Task: estimate the GGA-PBE result for BaTiO3 in Pm.
Answer: length of lattice vector a 3.991 Å, b 3.991 Å and unit-cell parameter c 4.181 Å

Task: estimate the GGA-PBE result for Hg_In in ZB InP (substitution level 1/16).
Answer: length of lattice vector a 5.955 Å, mean dopant-site bond length (CN = 4) 2.573 Å and relative change in volume per atom -0.185 %

Q: What does PBE+D3(BJ) give for VW2NbS8 in Pmm2?
A: The length of lattice vector a is 3.188 Å, the b is 11.93 Å and the unit-cell parameter c is 5.521 Å.

Task: estimate the GGA-PBEsol result for HfVO4 in Cmmm.
Answer: length of lattice vector a 6.527 Å, b 6.590 Å and unit-cell parameter c 3.080 Å

Q: What does GGA-PBEsol give for C_N in Sr2NCl in R-3m (doped at 1 in 7, biaxially strained by +1% in the (0001) plane)?
A: The length of lattice vector a is 3.892 Å, the unit-cell parameter c is 20.83 Å, the mean dopant-site bond length (CN = 6) is 2.679 Å and the relative change in volume per atom is 0.332 %.

Q: What does r²SCAN give for ThWB4 in Cmmm?
A: The length of lattice vector a is 7.513 Å, the b is 9.653 Å and the unit-cell parameter c is 3.762 Å.

Task: estimate the GGA-PBE result for a (110) film of InBi (about 10 Å thick).
Answer: length of lattice vector a 4.846 Å, b 6.854 Å, mean NN distance 2.949 Å and vertical height h between the lowest and highest atoms 7.924 Å

Task: estimate the GGA-PBEsol result for HfNbN2 in P3m1.
Answer: length of lattice vector a 3.024 Å and unit-cell parameter c 5.493 Å

Q: What does GGA-PBEsol give for a (100)-cut slab of InGaAlAs3 (approximately 8 Å in thickness, {100}-oriented with respect to the parent tetragonal axes)?
A: The length of lattice vector a is 4.116 Å, the b is 17.44 Å, the mean NN distance is 2.477 Å and the vertical height h between the lowest and highest atoms is 6.780 Å.

Q: What does GGA-PBE give for Sc_Hf in HfTi3Si4 in Pm (substitution level 1/4)?
A: The length of lattice vector a is 5.082 Å, the b is 3.675 Å, the unit-cell parameter c is 6.661 Å, the mean dopant-site bond length (CN = 7) is 2.703 Å and the relative change in volume per atom is 0.198 %.

Q: What does GGA-PBEsol give for SrPbTi2O6 in Pmm2?
A: The length of lattice vector a is 3.886 Å, the b is 7.786 Å and the unit-cell parameter c is 4.005 Å.

Q: What does GGA-PBEsol give for Zn_Ga (site 6 of 6) in Ga6Al2PAs7 in P3m1 (substitution level 1/18)?
A: The length of lattice vector a is 3.965 Å, the unit-cell parameter c is 26.24 Å, the mean dopant-site bond length (CN = 4) is 2.427 Å and the relative change in volume per atom is -0.296 %.

Q: What does GGA-PBE give for In_Zn (site 1 of 3) in MgZn3O4 in P3m1 (doped with 16.7% indium)?
A: The length of lattice vector a is 3.320 Å, the unit-cell parameter c is 10.81 Å, the mean dopant-site bond length (CN = 4) is 2.217 Å and the relative change in volume per atom is 4.513 %.

Q: What does rev-vdW-DF2 give for MoVTe4 in Pmma?
A: The length of lattice vector a is 13.54 Å, the b is 3.560 Å, the unit-cell parameter c is 6.177 Å, the ρ is 7.329 g/cc, the mean NN distance is 2.692 Å and the average spacing between adjacent layers is 6.771 Å.

Task: estimate the r²SCAN result for Ca3Sr in Pm-3m.
Answer: length of lattice vector a 5.709 Å, ρ 1.855 g/cc, mean NN distance 4.037 Å and shortest interatomic distance 4.037 Å

Q: What does DFT-LDA give for NbW2C2N in P3m1?
A: The length of lattice vector a is 2.902 Å and the unit-cell parameter c is 8.499 Å.

Q: What does GGA-PBE give for CdGeN2 in P3m1 (+1% biaxial strain in the (0001) plane, indexed on the ordered cell)?
A: The length of lattice vector a is 3.360 Å and the unit-cell parameter c is 5.815 Å.

Task: estimate the GGA-PBE result for In_Pd in PdAu in R-3m (substitution level 1/16).
Answer: length of lattice vector a 2.881 Å, unit-cell parameter c 13.95 Å, mean dopant-site bond length (CN = 12) 2.888 Å and relative change in volume per atom 0.805 %

Task: estimate the GGA-PBEsol result for RuPd2NiGe2 in P4/nmm.
Answer: length of lattice vector a 3.645 Å, unit-cell parameter c 12.79 Å, ρ 10.12 g/cc, mean NN distance 2.432 Å and shortest interatomic distance 2.365 Å

Task: estimate the GGA-PBEsol result for Mg3P2 in P-3m1.
Answer: length of lattice vector a 4.136 Å, unit-cell parameter c 6.482 Å, ρ 2.332 g/cc, mean NN distance 2.579 Å and shortest interatomic distance 2.518 Å
Experiment gives Mg3P2 (Ia-3) a density of 2.02 g/cm³.

Q: What does GGA-PBEsol give for Ge substituting for Sb in Ga3As2Sb in P3m1 (1 in 4)?
A: The length of lattice vector a is 4.083 Å, the unit-cell parameter c is 10.11 Å, the mean dopant-site bond length (CN = 4) is 2.436 Å and the relative change in volume per atom is -2.231 %.

Q: What does GGA-PBEsol give for Al_Ni in CoNi3Si8 in Pm-3m (substitution level 1/6)?
A: The length of lattice vector a is 5.433 Å, the mean dopant-site bond length (CN = 8) is 2.475 Å and the relative change in volume per atom is 4.517 %.

Q: What does GGA-PBE give for InGa2Al3N6 in P3m1?
A: The length of lattice vector a is 3.223 Å and the unit-cell parameter c is 15.82 Å.

Task: estimate the GGA-PBEsol result for monoclinic LaTaO4 in P21/c.
Answer: length of lattice vector a 7.624 Å, b 5.533 Å, unit-cell parameter c 7.789 Å, ρ 7.908 g/cc, mean NN distance 2.029 Å and β angle of the conventional unit cell 101.1 degrees
Measurements on LaTaO4 (P21/c) find a = 7.701, b = 5.561 Å (monoclinic P21/c, ceramic, powder XRD, on the paper's own axes).

Q: What does rev-vdW-DF2 give for Fe substituting for Pt (site 4 of 4) in Pt4S3Se5 in P3m1 (1 in 12)?
A: The length of lattice vector a is 3.691 Å, the unit-cell parameter c is 19.59 Å, the mean dopant-site bond length (CN = 6) is 2.400 Å and the relative change in volume per atom is -2.167 %.

Q: What does PBE+D3(BJ) give for N_O (site 1 of 3) in CrO3 in Ama2 (doped with 16.7% nitrogen)?
A: The length of lattice vector a is 5.812 Å, the b is 8.470 Å, the unit-cell parameter c is 4.658 Å, the average distance from the dopant site to its nearest neighbor is 1.620 Å and the relative change in volume per atom is -1.636 %.

Q: What does r²SCAN give for Al_Hg (next to 4 Te) in Cd3Hg2Se2Te3 in Cm (substitution level 1/6)?
A: The length of lattice vector a is 7.872 Å, the b is 4.538 Å, the unit-cell parameter c is 18.49 Å, the mean dopant-site bond length (CN = 4) is 2.644 Å and the relative change in volume per atom is -0.491 %.

Task: estimate the GGA-PBE result for PtNiGeSi in Pmn21.
Answer: length of lattice vector a 3.568 Å, b 5.508 Å, unit-cell parameter c 5.971 Å, ρ 10.03 g/cc, mean NN distance 2.392 Å and shortest interatomic distance 2.350 Å

Q: What does GGA-PBEsol give for MnCo3O4 in C2/m?
A: The length of lattice vector a is 5.503 Å, the b is 9.860 Å and the unit-cell parameter c is 2.797 Å.

Q: What does GGA-PBE give for a (10-10)-cut slab of Nb2C (slab thickness of about 8 Å)?
A: The length of lattice vector a is 3.132 Å, the b is 4.980 Å, the mean NN distance is 2.150 Å and the vertical height h between the lowest and highest atoms is 6.739 Å.

Task: estimate the r²SCAN result for PbGe11 in P3m1.
Answer: length of lattice vector a 4.065 Å and unit-cell parameter c 20.30 Å

Q: What does r²SCAN give for N substituting for O (site 2 of 3) in Cs2Al2As2O7 in C2 (1 in 14)?
A: The length of lattice vector a is 11.51 Å, the b is 8.961 Å, the unit-cell parameter c is 5.492 Å, the mean dopant-site bond length (CN = 2) is 1.834 Å and the relative change in volume per atom is 1.354 %.